Simulation summary

| Compound | Symmetry | System | measured | Theory | Remark | Formation energy [eV per atom] |
|---|---|---|---|---|---|---|
| Pb3SSeTe | C2/m, monoclinic | - | - | r²SCAN | - | -0.61 |
| MgY2Zn4 | C2/m, monoclinic | - | - | HSE06 | - | -0.35 |
| CuAgAl2STe3 | P1, triclinic | - | - | rMS-RPBEl | doubtful: it includes the strain energy of another functional's geometry | -0.41 |
| Rh4Ni | I4/m, tetragonal | - | - | r²SCAN | - | 0.03 |
| Sr3In3SnGe2H3 | R3 | - | - | PET-OMAD-S+D3(BJ) (machine-learned potential) | - | -0.47 |
| TaTiCo5Ru | Pmm2, orthorhombic | - | - | GGA-PBEsol | - | -0.19 |
| HfCuZn | P-62m | - | - | r²SCAN | - | -0.25 |
| SrAgCrSe3 | P21/m, monoclinic | - | - | PET-OMat-S (machine-learned potential) | - | -0.86 |
| MnS6F2 | C2/m, monoclinic | - | - | LDA | not the ground state; doubtful: it includes the strain energy of another functional's geometry | -0.63 |
| Rb2InBiI6 | R3 | - | - | AM05 | doubtful: it includes the strain energy of another functional's geometry | -0.96 |
| TaCrFe2Ir12 | Pmm2 | - | - | r²SCAN | not the ground state | -0.27 |
| Zr3Sn | Pm-3m, cubic | - | - | PET-OMAD-S (machine-learned potential) | - | -0.46 |
| Mo2Sn3Te10 | C2/m, monoclinic | - | - | r²SCAN | - | -0.10 |
| 6H-BaFeO3 | - | - | - | r²SCAN | - | -2.24 |
| Zr5Te6 | P-3m1, trigonal | - | - | SOGGA11 | doubtful: it includes the strain energy of another functional's geometry | -1.19 |
| ordered In0.5Ga0.5Se | P3m1, trigonal | - | - | vdW-DF-cx | - | -0.54 |
| Na4NpO5 | I4/m, tetragonal | - | formation enthalpy = -2300 kJ/mol (298.15 K, solution calorimetry) | GGA-PBEsol | - | -2.21 |
| V5WRu4 | P4/mmm, tetragonal | - | - | r2SCAN+SOC | doubtful: it includes the strain energy of another functional's geometry | -0.27 |
| WMoVSe6 | Cm, monoclinic | 2D sheet, 1 layer | - | HSE06+D3(BJ) | doubtful: it includes the strain energy of another functional's geometry | -0.55 |
| Ta5Mn | Cmmm, orthorhombic | - | - | GGA-PBEsol | - | -0.02 |
| Ba2Al | C2/m, monoclinic | - | - | vdW-DF2 | doubtful: it includes the strain energy of another functional's geometry | -0.16 |
| Sc10Ag8SnSi | I4/mmm | - | - | PET-MAD-S 1.6 (machine-learned potential) | - | -0.32 |
| baddeleyite-type titania | P21/c, monoclinic | - | TiO2 (rutile, P42/mnm): formation enthalpy = -3.153 eV/atom (298 K) | LDA | doubtful: it includes the strain energy of another functional's geometry | -3.41 |
| Fe3Co3Ni | I4mm, tetragonal | - | - | PET-OMat-S (machine-learned potential) | - | 0.01 |